First-principles data

| crystal | symmetry | system | measured | method | result |
|---|---|---|---|---|---|
| zinc-blende GaSb | F-43m | geometry optimized at the r²SCAN+rVV10 level | band gap 0.67 eV | QSGW with the vertex | calculated least direct gap 1.05 eV |
| Os2CsO6 | Fd-3m | - | - | vdW-DF3-opt2 | net moment 0.00 μB per atom |